## CrTiNbN₃ in P3m1, (11-20) in-plane biaxial strain of -2%
PET-OMat-S (machine-learned potential) results
volume: 10 Å³/atom

## InScO₃ in Cm
DFT (PBEsol) results
hole mass (harmonic mean over directions): 3.008 m_e

## wurtzite zinc sulfide in P6₃mc, (0001) in-plane biaxial strain of +1.2%
DFT-LDA results
computed band gap: 1.8 eV
experiment: unstrained ZnS (2H, P63mc): band gap = 3.91 eV (2 K, gap at Gamma)

## WTaSTe3 in P3m1
DFT (PBEsol) results
density of states within about 0.2 eV of the Fermi level: 0.725 states/eV per atom

## TiVS4, sheet
DFT (PBEsol) results
work function: 5.6 eV

## ordered Hf₀.₅Zr₀.₅C in R-3m, (11-20) in-plane biaxial strain of +2.4%
DFT (r2SCAN) results
density of states within about 0.2 eV of the Fermi level: 0.128 states/eV per atom

## La₂AlLuO₆ in Pm
SevenNet-0 (machine-learned potential) results
shear modulus (Hill average): 38.28 GPa
Young's modulus (Hill average): 101.6 GPa
Poisson's ratio (Hill average): 0.327
longitudinal speed of sound in a polycrystal: 5.095 km/s
transverse speed of sound in a polycrystal: 2.586 km/s
elastic Debye temperature: 337.6 K

## In₃Ga₄As₇ in R3m
PET-MAD-S 1.6 (machine-learned potential) results
volume: 25 Å³/atom

## α-cristobalite silica
DFT-LDA results
computed smallest direct gap: 5.784 eV
experiment: SiO2 (P42/mnm): optical gap = 8.75 eV (single crystal, 290 K, optical absorption threshold)

## MgAg₄Sb₂ in R-3m
PET-MAD-S 1.6 (machine-learned potential) results
volume: 21 Å³/atom

## CuScI3Br in Cm
optB88-vdW results
remark: doubtful: it includes the strain energy of another functional's geometry
formation energy: -1.3 eV/atom

## ordered GaP₀.₃₇₅As₀.₂₅Sb₀.₃₇₅ in Pm, (100) in-plane biaxial strain of +2.4%
DFT (PBE) results
energy relative to the unstrained cell: 10.76 meV/atom
mean in-plane stress, positive in tension: 2.892 GPa